Calculated properties

Within r²SCAN+D3(BJ), CH4 in I-43m (at 1 GPa) (remark: doubtful: two programs disagree under rVV10) is found to have a mean atomic volume of 7.9 Å³ per atom.

Within r²SCAN, RuPt<sub>2</sub>NiAl<sub>4</sub> in Cmmm, No. 65 (-2% biaxial strain parallel to (010)) is found to have a mean atomic volume of 13.2 Å³ per atom.

body-centered tetragonal niobium dioxide in I4<sub>1</sub>/a, No. 88 (-1% biaxial strain parallel to (001)) was studied in MACE-MPA-0 (machine-learned potential), where its mean atomic volume equals 12.1 Å³ per atom. Experiment gives unstrained NbO2 (I41/a) a volume of 11.68 Å³/atom (diffraction).

Within OFR2, Rb<sub>5</sub>CuO<sub>2</sub>Te in P4/mmm, No. 123 is found to have a mean atomic volume of 31.8 Å³ per atom.

Within DFT-LDA, NbWIrCu in Pmm2, No. 25 is found to have a mean atomic volume of 14.3 Å³ per atom.

Within HSE, Cs<sub>2</sub>Sr<sub>2</sub>PAs in P4mm, No. 99 (-2.25% biaxial strain parallel to (001)) is found to have a mean atomic volume of 39.3 Å³ per atom.

Mn5Ir in Cmmm was studied in r²SCAN, where its mean atomic volume equals 14.2 Å³ per atom.

NbRu<sub>5</sub>PtAl<sub>5</sub> in I-4m2, No. 119 was studied in SevenNet-l3i5 (machine-learned potential), where its mean atomic volume equals 14.2 Å³ per atom.

La<sub>2</sub>Au<sub>3</sub>Al<sub>4</sub>Ge in P-4m2, No. 115 (uniaxial strain ε = -2% along [100]) was studied in r²SCAN, where its mean atomic volume equals 20.5 Å³ per atom.

C<sub>2</sub>H<sub>8</sub>N<sub>2</sub> in P2<sub>1</sub>/c, No. 14 (P = 1 GPa) was studied in PET-OMAD-S+D3(BJ) (machine-learned potential), where its mean atomic volume equals 6.1 Å³ per atom. When C2H8N2 (P21/c) at ambient pressure is measured, the volume is 6.70 Å³/atom (296 K, diffraction).

Sn3Se2Te in Cmc21 was studied in rev-vdW-DF2, where its mean atomic volume equals 34.4 Å³ per atom.

Within PET-OMAD-S (machine-learned potential), HgMg<sub>2</sub>Te<sub>3</sub> in Imm2, No. 44 is found to have a mean atomic volume of 33.7 Å³ per atom.

MnN in I4/mmm was studied in GGA-PBEsol, where its mean atomic volume equals 8.5 Å³ per atom.

La3Zn2Cd4 in C2/m was studied in SevenNet-0 (machine-learned potential), where its mean atomic volume equals 26.0 Å³ per atom.

Within GGA-PBEsol, Ti<sub>2</sub>P<sub>2</sub>O<sub>9</sub> in P2<sub>1</sub>/c, No. 14 (uniaxial strain ε = -0.8% along [010]) is found to have a mean atomic volume of 15.3 Å³ per atom. When unstrained Ti2P2O9 (P-1) is measured, the volume is 14.88 Å³/atom (diffraction).

Ti<sub>2</sub>CuAl<sub>2</sub> in R3m, No. 160 was studied in GGA-PBEsol, where its mean atomic volume equals 15.5 Å³ per atom.